Calculations on SnTaCu (P63/mmc, No. 194) with PET-OMat-S (machine-learned potential) yield a bulk modulus of 135 GPa.
With DFT (PBEsol), we obtain for Mo2WTa2C5 (P3m1, No. 156) an atomic volume of 10.6 Å3/atom.
With GW (G0W0 from PBEsol), we obtain for RhTi2 (I4/mmm, No. 139) ((001) biaxial strain, ε = -3.6%) a calculated energy band gap of 0.00 eV. Experiment gives unstrained RhTi2 (phase not stated) a band gap of 0 eV (a metal, no gap).
With HSE12, we obtain for CuAg2SbTe4 (Cmmm) a N(E) within ~0.4 eV of EF of 0.372 states/eV per atom and a highest phonon frequency at q = 0 for the cell used in the calculation of 143.2 cm-1.
Calculations on Cu2Ba (P6/mmm, No. 191) with r²SCAN+SOC yield an atomic volume of 24.6 Å3/atom.
With DFT-LDA, we obtain for CdNa2GeSe4 (I-4, No. 82) a CBM effective mass of 0.21 m_e.
Calculations on TlNa2KBrCl3 (Pm, No. 6) ((001) biaxial strain, ε = -3%) with SevenNet-0 (machine-learned potential) yield an E_strained − E_unstrained of 4.670 meV atom⁻¹ and an average in-plane stress (tensile positive) of -0.878 GPa.
With DFT (PBEsol), we obtain for CdLiAgO2 (P3m1, No. 156) (in the unit cell of NaLiCdO2) a N(E) within ~0.2 eV of EF of 0.464 states/eV per atom.
With DD-r²SCANH, we obtain for β-vanadium pentoxide ((001) biaxial strain, ε = +1.2%) a calculated energy band gap of 3.10 eV. In the lab, unstrained V2O5 (orthorhombic Pmmn) shows an optical gap of 2.11 eV (powder, 300 K, UV-vis diffuse reflectance).
Calculations on trirutile magnesium tantalate with DFT (PBEsol) yield an atomic volume of 11.4 Å3/atom. Experimentally, it has a volume of 11.38 Å³/atom (diffraction).
With HSE06 hybrid DFT, we obtain for ordered Hf0.25Ti0.25Zr1.5Pd (I4mm, No. 107) a calculated energy band gap of 0.00 eV.
With r²SCANh, we obtain for Ag2SiTe3 (Cmc21, No. 36) a calculated energy band gap of 1.31 eV.
With vdW-DF-cx, we obtain for RbNaSe (P4/nmm, No. 129) a ΔEf of -0.98 eV per atom.
Calculations on ZrCdGa2 (P4/mmm) with MS-PBEl yield an atomic volume of 18.3 Å3/atom.
Calculations on HgHI (P1, No. 1) with HSE06+D3(BJ) (remark: doubtful) yield a hole eff. mass (directional harmonic avg.) of 2.096 m_e.
Calculations on ordered Sn0.25Ge0.75Se0.75Te0.25 (Pm, No. 6) with rVV10 yield an atomic volume of 27.5 Å3/atom.